Simulation summary

SevenNet-l3i5 (machine-learned potential) predicts that PbGe9 (space group Imm2, orthorhombic) has a lowest q = 0 optical phonon frequency ν_opt (minus sign if imaginary) of 37.34 cm-1.
In the lab, unstrained SiO2 (P41212) shows an electronic permittivity of 2.2 (along c). DFT (PBE) gives low cristobalite (silica) (uniaxially strained by -0.5% along [001]) a lowest q = 0 optical phonon frequency ν_opt (minus sign if imaginary) of 43.46 cm-1 and an average high-frequency dielectric constant of 2.227.